Calculated properties

| Formula | Symmetry | System | experiment | Method | Remark | Cell volume per atom [Å³/atom] |
|---|---|---|---|---|---|---|
| stannite SnHgCu2S4 | - | - | - | DFT-r2SCAN | - | 21.3 |
| Sn2NiCu3Au2 | Amm2 | - | - | DFT-HSE06 | - | 15.7 |
| Pd7Fe | I4/mmm | - | - | PET-OMat-S (machine-learned potential) | - | 15.0 |
| Ag2V3TiZr6 | Pmm2 | - | - | DFT-PBEsol | doubtful | 18.5 |
| Ba2SiSSe3 | P21/m | - | - | DFT-r2SCAN | - | 30.2 |
| CoZr2Ge | P21/m | biaxially strained by +1% in the (010) plane | - | vdW-DF3-opt2 | - | 17.6 |
| HfSn2S2Se4 | Cm | +2.4% uniaxial strain along [010] | - | HSE06+D3 | - | 25.9 |
| Ag2EuSi2 | I4/mmm | biaxially strained by +0.8% in the (110) plane | unstrained Ag2EuSi2 (I4/mmm): volume 19.37 Å³/atom (diffraction) | DFT-PBEsol | - | 18.8 |